Simulation summary

CaBiSe₂F (#129); HSE06+D3; volume per atom 23 Å3/atom
CdI2-type MgI₂; the RPA on parting layers (on PBEsol's orbitals, with r²SCAN+rVV10's spacing and relaxation); ACFDT-RPA exfoliation energy E_exf 9.1 meV/Å²
CuHg₈As₈P₇ (#8); r²SCAN+rVV10; E_form 0.1 eV atom⁻¹
LiInSe₂ (#33); DFT-HSE06; calculated smallest direct band-gap energy Eg,dir 2.66 eV; calculated band gap with SOC 2.52 eV; vs measured: band gap = 2.85 eV, band gap = 2.83 eV (300 K, UV-vis-NIR transmission)
Ba4In2Te2Se5 (P4/mbm), Co on In's site; the study of a defect (r²SCAN+rVV10, against HSE06's band edges); defect formation energy at mid-gap under the most favorable growth conditions 0.20 eV
Fe₃Al₂Si₃ (#2), Mgᵢ defect; DFT-r2SCAN (remark: with one Al atom pushed out of its site, with the framework broken); binding energy (BE) of one additional Mg atom -3.33 eV
SrCa₂Sc₆O₁₂ (#147); r²SCAN+rVV10; electron effective mass m* 1.00 m0
AgCuHgSnTe₄ (#82), (100)-oriented surface; RPBE; hydrogen adsorption energy calculated with the RPBE functional 0.47 eV
Ag₂BeSiSe₄ (#7), (010)-oriented surface; DFT-r2SCAN; surface formation energy 0.2 J m-2
Fe₃₈O₃₉ (#2); r²SCAN+U; magnetic moment 0.0 Bohr magnetons per atom
La₃₆Mo₅O₆₆(SO₆) (#2); DFT-r2SCAN; E_form -3.4 eV atom⁻¹
Er₃Zn₇Ga₄ (#12), (010)-oriented surface; DFT-r2SCAN; surface formation energy 1.3 J m-2
Ba2Ta2O7 (Cmcm); DFT-r2SCAN; magnetic moment 0.0 Bohr magnetons per atom
Ga₇Te₁₀ (#155), Li_Ga defect; the study of a defect (r²SCAN+rVV10, against HSE06's band edges); defect formation energy at mid-gap under the most favorable growth conditions 0.65 eV
Ru3Si (P4/mmm), (102) surface, slab: large; the study of adsorption in BEEF-vdW (on RPBE's structures); BEEF-vdW ensemble standard deviation of the H₂O adsorption energy 0.17 eV; BEEF-vdW ensemble standard deviation of the NH₃ adsorption energy 0.17 eV; BEEF-vdW ensemble standard deviation of E_ads(H₂O) − E_ads(NH₃) 0.05 eV
V3Si2O8 (Cmce), (001) surface; r²SCAN+rVV10; surface formation energy 2.3 J m-2
CsGeIO₆ (#149); DFT-HSE06; volume per atom 17 Å3/atom
Nb₆OsAl (#200), (321)-oriented surface; DFT-r2SCAN; E_vac − EF 3.9 eV
CsCl-type LaAg (Pm-3m); DFT-r2SCAN; E_form -0.3 eV atom⁻¹
Sr₃Sn₄Bi (#140); r²SCAN+rVV10; B0 36 GPa
Y₃PdGe₃ (#44); DFT-r2SCAN; E_form -0.9 eV atom⁻¹
BaNi₄TlAs₄ (#65); DFT-r2SCAN; E_form -0.5 eV atom⁻¹
RbGaTe₂ (#140); r²SCAN+rVV10; mass per unit volume 5.08 g cm⁻³; signed distance to the hull of all other phases (positive above) -56 meV atom⁻¹; cohesive energy 3.06 eV atom⁻¹
UPtGa (#189), neutral v_U defect; DFT-r2SCAN; vacancy-induced change in total magnetic moment 2.63 μ_B